Computed values

## Hf2TiS6 (C2/m), sheet, 1 layer
PBE+D3(BJ) results
computed smallest direct gap: 0.583 eV

## wurtzite MgO (P63mc)
rigid-ion Morse (force field) results
volume: 12.1 Å³/atom
experimental value: MgO (Fm-3m): volume = 9.34 Å³/atom (296 K, diffraction)

## YScInN3, (010) film, about 7 Å thick (on the ordered crystal's own axes), with Al for the outermost Y
PBE results
ionization energy: 4.67 eV

## β1-NiZn, (110) surface, 5.8-Å-thick slab
PBEsol results
work function: 4.63 eV

## HfIr3 (Pm-3m), zirconium at the hafnium position, 1/8 substitution
PBEsol results
substitution energy: 0.26 eV

## TaNbC2 (R-3m), neutral niobium monovacancy, 28-atom cell, chemical potentials of the pure elements
LDA results
defect formation energy: 4.64 eV

## LiNH2O3 (P21/c), sheet, 2 layers
optB88-vdW results
computed smallest direct gap: 2.629 eV

## B4AlSb3As2 (Imm2)
PBE results
energy of formation: 0.25 eV/atom

## Si3C2Ge (P3m1)
PBEsol results
density of states within about 0.2 eV of the Fermi level: 0.178 states/eV per atom
shear modulus (Hill average): 54.17 GPa
Young's modulus (Hill average): 142.1 GPa
elastic constant C11: 214.2 GPa
elastic constant C12: 26.60 GPa
elastic constant C13: 89.59 GPa

## Bi2Pd (I4/mmm), (100) surface, 6.7 Å film
RPBE results
density of states within about 0.2 eV of the Fermi level: 0.519 states/eV per atom

## W3Mo (Cmmm)
PBE results
lattice constant a: 3.174 Å
lattice constant b: 4.495 Å
lattice constant c: 9.002 Å
density: 16.74 g/cm³
mean distance to the nearest neighbour: 2.749 Å
shortest distance between two atoms: 2.749 Å

## Li2Zn2PAs (R3m)
PET-OMat-S (machine-learned potential) results
shear modulus (Hill average): 49.81 GPa
Young's modulus (Hill average): 116.6 GPa
elastic constant C11: 125.9 GPa
elastic constant C12: 26.08 GPa
elastic constant C13: 23.53 GPa
elastic constant C33: 132.8 GPa

## In3P2As (Imm2), (010) surface, 6.4 Å film
MS2 results
ionization energy: 5.18 eV

## Pd3Cu3In2 (Pmm2)
PBEsol results
density of states within about 0.4 eV of the Fermi level: 0.324 states/eV per atom

## MgGeN2 (magnesium germanium nitride) (R-3m), (10-10) surface, 3.4-Å-thick slab
PBE results
remark: doubtful: it includes the strain energy of another functional's geometry
surface energy: 2.08 J/m2

## In3AlP3As (Pm), neutral phosphorus-on-arsenic antisite, 32-atom cell, chemical potentials of the pure elements
PET-OMat-S (machine-learned potential) results
defect formation energy: -0.06 eV

## MgGeO3 (C2/m), neutral O vacancy (next to 1 Ge and 2 Mg), 30-atom cell, from the pure elements
LDA results
remark: doubtful: it includes the strain energy of another functional's geometry
defect formation energy: 4.06 eV

## Al7P4As3 (R3m), neutral phosphorus monovacancy (site 2 of 4), 42-atom cell, chemical potentials of the pure elements
PET-OMat-S (machine-learned potential) results
defect formation energy: 3.94 eV

## Cs4RbF5 (C2/m), (010) surface, 4.3-Å-thick slab
PBE results
computed band gap: 4.42 eV

## W2Mo2Se6TeS (P3m1)
PBE+D3(BJ) results
elastic constant C33: 66.94 GPa
elastic constant C44: 22.76 GPa
highest zone-centre vibration of the computed cell: 426.9 cm⁻¹
Poisson's ratio (Hill average): 0.196

## LiCuIn2F8 (C2/m)
MS2 results
remark: doubtful: it includes the strain energy of another functional's geometry
energy of formation: -2.17 eV/atom

## RbFe2As2 (I4/mmm), (101) surface, 7.2-Å-thick slab
PBEsol results
net moment: 0.63 μB/atom

## Ta2BP (R-3m), (11-20) surface, 10.0-Å-thick slab
r2SCAN+rVV10 results
surface energy: 2.84 J/m2

## HfSSe (P2/m), 2D form, 2 layers thick
PBE0@PBE results
ionization energy: 6.55 eV